Relaxed structures from a DFT study of Cu on Hf's site in HfS2 (P-3m1)

They can include metastable forms and reference structures, such as a clean host or a free molecule. Learned potentials proposed many of the starting structures, and made any amorphous part.

A periodic cell (CuHf17S36, charge -2, atomic moments summing to 0.8 μB), relaxed in r2SCAN+rVV10:
54
Lattice="10.8913 0 0 5.4457 9.4321 0 0 0 11.7602" pbc="T T T"
Hf 9.127 3.068 0.004
Cu 16.327 9.428 0.004
Hf 10.878 6.287 0.064
Hf 14.519 6.352 0.106
Hf 12.765 9.399 0.106
S 10.932 2.025 1.347
S 7.207 8.463 1.341
S 3.631 2.1 1.379
S 7.25 2.127 1.444
S 9.053 5.231 1.421
S 12.676 5.17 1.425
S 10.81 8.394 1.423
S 5.465 5.227 1.451
S 14.382 8.306 1.575
S 1.814 1.052 4.447
S 10.891 4.194 4.445
S 9.077 7.339 4.446
S 5.452 1.05 4.451
S 9.071 1.046 4.453
S 3.629 4.199 4.452
S 7.259 4.193 4.459
S 5.44 7.34 4.454
S 12.707 7.34 4.451
Hf 3.63 0.006 5.873
Hf 10.89 0.004 5.881
Hf 5.44 3.144 5.888
Hf 9.081 3.141 5.88
Hf 12.706 3.146 5.877
Hf 7.259 6.297 5.88
Hf 10.895 6.292 5.872
Hf 14.515 6.293 5.885
Hf 12.705 9.427 5.887
S 3.624 2.095 7.306
S 7.261 2.096 7.311
S 10.894 2.097 7.311
S 5.443 5.245 7.311
S 9.079 5.243 7.303
S 12.703 5.237 7.311
S 7.262 8.392 7.308
S 10.883 8.385 7.31
S 14.523 8.386 7.314
S 1.955 1.133 10.183
S 5.523 1.045 10.337
S 7.279 4.206 10.339
S 10.869 4.211 10.311
S 3.658 4.268 10.332
S 9.081 7.31 10.315
S 9.124 0.974 10.417
S 12.702 7.337 10.382
S 5.401 7.411 10.409
Hf 3.568 0.039 11.653
Hf 1.817 3.085 11.652
Hf 5.454 3.153 11.697
Hf 7.205 6.369 11.756

A periodic cell (CuHf17S36, atomic moments summing to 0.7 μB), relaxed in r2SCAN+rVV10 with forces of up to 0.11 eV/Å left:
54
Lattice="10.8913 0 0 5.4457 9.4321 0 0 0 11.7602" pbc="T T T"
Cu 10.869 0.023 0.018
Hf 5.406 3.161 0.033
Hf 12.661 3.157 0.035
Hf 10.883 6.318 0.026
Hf 14.52 6.315 0.011
Hf 7.263 6.315 0.113
Hf 9.026 9.407 0.125
S 10.844 1.989 1.342
S 14.634 8.492 1.328
S 7.241 2.117 1.426
S 3.599 2.127 1.471
S 5.408 5.247 1.474
S 9.091 5.216 1.475
S 12.687 5.27 1.465
S 7.245 8.387 1.52
S 10.934 8.408 1.462
S 1.81 1.047 4.479
S 5.434 1.063 4.48
S 9.064 1.053 4.476
S 3.625 4.188 4.484
S 7.246 4.19 4.478
S 10.882 4.187 4.464
S 5.442 7.34 4.478
S 9.056 7.341 4.471
S 12.704 7.34 4.474
Hf 3.624 0.003 5.909
Hf 7.249 0.009 5.906
Hf 10.882 0.003 5.907
Hf 5.438 3.15 5.921
Hf 9.066 3.149 5.905
Hf 12.693 3.141 5.906
Hf 3.631 6.288 5.909
Hf 7.249 6.285 5.91
Hf 10.876 6.285 5.894
S 3.616 2.097 7.347
S 7.258 2.1 7.347
S 10.877 2.099 7.336
S 9.067 5.242 7.336
S 12.692 5.245 7.326
S 7.255 8.384 7.335
S 10.884 8.377 7.332
S 14.506 8.388 7.332
S 5.438 5.244 7.354
S 9.055 1.08 10.31
S 3.603 4.205 10.346
S 10.878 4.23 10.346
S 7.201 4.26 10.348
S 12.685 7.344 10.342
S 5.36 1.065 10.362
S 9.043 7.355 10.393
S 1.671 0.987 10.474
S 5.448 7.484 10.47
Hf 7.248 0.058 11.7
Hf 9.026 3.166 11.713
